Computed values

We ran PBE on the (100) surface of B19 MoIr in Pmma (6.7 Å film) and found that its ⟨d_NN⟩ is 2.661 Å, its film thickness (nucleus to nucleus) is 4.336 Å and its shortest interatomic distance is 2.653 Å. We ran HSE06+D3(BJ) on In2AlAs2Sb in Imm2 and found that its calculated minimum vertical band gap is 0.724 eV. We ran PBE+SOC on B1 InN and found that its calculated energy gap is 0.00 eV. When InN (phase not stated) is measured, the band gap is 0.7 eV (298 K, low doping, approximate). We ran PBEsol on WMo2C3 in P-6m2 and found that its formation enthalpy is -0.23 eV/atom. We ran PBEsol on the (101) face of L10 PdPt in P4/mmm (11.4 Å thick) and found that its electronic DOS in a window of about ±0.2 eV centered on the Fermi energy is 2.013 states/eV per atom. When LaB2C2 in P4/mbm is calculated with PBEsol, the mean atomic volume is 11.3 A^3/atom. Experimentally, LaB2C2 (P4/mbm) has a volume of 11.55 Å³/atom (diffraction). When an oxygen-on-nitrogen substitution (O_N) (next to 4 In and 2 Y) in YIn3N4 in Pm-3m (1 out of 16) is calculated with r2SCAN, the substitutional energy is -3.06 eV. We ran PBE on NbZrO4 in P-4m2 (with -2.4% equibiaxial strain applied parallel to (001)) (remark: doubtful) and found that its electronic DOS in a window of about ±0.4 eV centered on the Fermi energy is 0.531 states/eV per atom.